Simulation summary

compound & space group & case & functional & remark & result & experimental value \\
\hline
Ag2 La3 Zn1 (110) surface & P4/mmm & film thickness 10.6 Å & WC & doubtful: it includes the strain energy of another functional's geometry & surface energy σ 1.0 J m⁻² & - \\
Ga7 Te10 & R32 & - & r2SCAN meta-GGA & - & unit-cell edge length a 14.59 Å; lattice constant c 18.03 Å & a = 14.323, c = 17.855 Å (diffraction) \\
Hf4NbC2N3 & I4mm & (110) surface, 4.5 Å film & DFT (PBEsol) & - & WF 3.1 eV & - \\
Ga2Al3N5 & I4/mmm & - & HSE06 hybrid DFT & - & calculated maximum bandgap in the neighbourhood of the Fermi energy 3.401 eV; calculated energy separation between the highest filled and lowest empty states 3.401 eV & Ga2Al3N5 (alloy, P63mc): band gap = 5.0 eV (film, 10 K, band-edge photoluminescence peak) \\